DFT results

formula, symmetry, system, method, calculated energy band gap [eV], lab value
Fr2LuAgBr6, Fm-3m, -1.5% uniaxial strain along [110], HSE06, 4.2, -
LiAlSe2, I-42d, -, HSE06, 4.0, "LiAlSe2 (Pna21): band gap = 3.6 eV (powder, optical band gap)"
Al3Ga2PAs4, Imm2, at 2 GPa, HSE06, 2.0, -
MnSi2, P6222, -, PBEsol, 0.0, -
Sr3Zn3BiAs2H3, R3, at 2.5 GPa, DD-r²SCANH, 2.0, -
YSI, R-3m, -, rev-vdW-DF2, 2.4, -
MnFeIr6Al4, C2/m, -, PBEsol+DMFT, 0.0, -
zinc blende Si0.5Ge0.5, -, +0.75% uniaxial strain along [110], PBEsol, 0.4, "Si0.5Ge0.5 (alloy, amorphous): optical gap = 1.45 eV (film, hydrogenated a-Si,Ge:H, about 50 at.% Ge, glow discharge, Tauc plot)"